First-principles data

formula, symmetry, system, observed, functional, remark, result
CrIr3, Pm-3m, -, -, r2SCAN, -, ΔEf -0.2 eV per atom
KNaIr₄Zn₂Si₄, Pmma, -, -, r2SCAN+rVV10, -, ΔEf -0.4 eV per atom
Ni₃PdSi₄, P2₁/m, "(016) facet, no spin", -, r2SCAN, -, surface energy γ 1.7 J/m²
LuPtSn, P6̄2m, -, -, PBEsol, -, bulk elastic modulus 127 GPa
CuGeO₃, P2₁/m, -, -, r2SCAN+U+rVV10, -, maximum local magnetic moment 0.73 μB; magnetic polarization J 0.00 T; E(lowest non-FM order) − E(FM) -13 meV per magnetic atom
Al₄Sb₂Te₂Se, Cmc2₁, -, -, r2SCAN+rVV10, -, mean atomic volume 30 Å³/atom
Y₇Cu₁₆Sc₈AsTe₃₂, Cm, -, -, HSEsol, -, ρ 6.05 g/cc; formation energy ΔEcp relative to the most competing phases 35 meV atom⁻¹
BaCaMg₄N₄, P3̄m1, -, -, DD-r2SCANH with spin-orbit coupling, -, "bandgap difference (lowest direct − fundamental, DD-r2SCANH) 0.35 eV"
Tb₄WGa₁₂, Im3̄m, -, -, r2SCAN, -, ΔEf -0.5 eV per atom
LiBi₂Te₄, R3̄m, (101̄4) facet, -, r2SCAN+rVV10, -, surface energy γ 0.3 J/m²
Nb₅Bi₂, I4/mmm, -, -, r2SCAN, -, magnetization M 0.0 μ_B/atom
Ag₂ZnCl₄, Fd3̄m, ion: Mn2+, -, "a hybrid's calculation of manganese's light (HSE06 ΔSCF on r2SCAN+U's structure, scaled to measurement)", -, Mn²⁺ emission energy 2.4 eV
Na₂HgGeO₄, Pc, -, -, a fit to the RPA's screening (on r2SCAN's bands), -, reciprocal screening length 1.26 Å⁻¹
VRh4Zn4Ga, Amm2, -, -, r2SCAN, -, bulk elastic modulus 177 GPa
MgMo2Si2, P4/mbm, (210) surface, -, r2SCAN, -, surface energy γ 2.1 J/m²
Ca2Os2O7, Fd-3m, -, Ca2Os2O7 (Imma): volume = 12.22 Å³/atom (diffraction), r2SCAN+U, -, mean atomic volume 12 Å³/atom
BaTiN2, R3, -, -, r2SCAN, -, bulk elastic modulus 53 GPa
Sr₈ZnIn₁₄GeSe₁₆S₁₆, Pm, -, -, HSEsol, -, calculated electronic band gap 2.5 eV
Au₃Ti₇N₅, P3m1, -, -, r2SCAN, -, magnetization M 0.0 μ_B/atom
BaCdHfTe4, Ama2, start: r²SCAN, -, G₀W₀@r2SCAN, -, minimum direct band gap Eg (G0W0 on r2SCAN) 3.16 eV; energy of the minimum direct gap above Eg in r²SCAN-based G₀W₀ 0.04 eV
Na7O3(OH), Cmc21, -, -, HSE06, -, calculated direct band gap 3.59 eV
Ni₈CrGe₇Te₈O₄₈, C2, -, -, r2SCAN+U, -, ρ 6.12 g/cc; formation energy ΔEcp relative to the most competing phases 41 meV atom⁻¹
Mo₃B₂S₉, P6̄2m, (112̄3) facet, -, r2SCAN+rVV10, may be polar, surface energy γ 1.2 J/m²
Ca₂CdZnAs₂S, R3m, -, -, r2SCAN+rVV10, -, ΔEf -1.2 eV per atom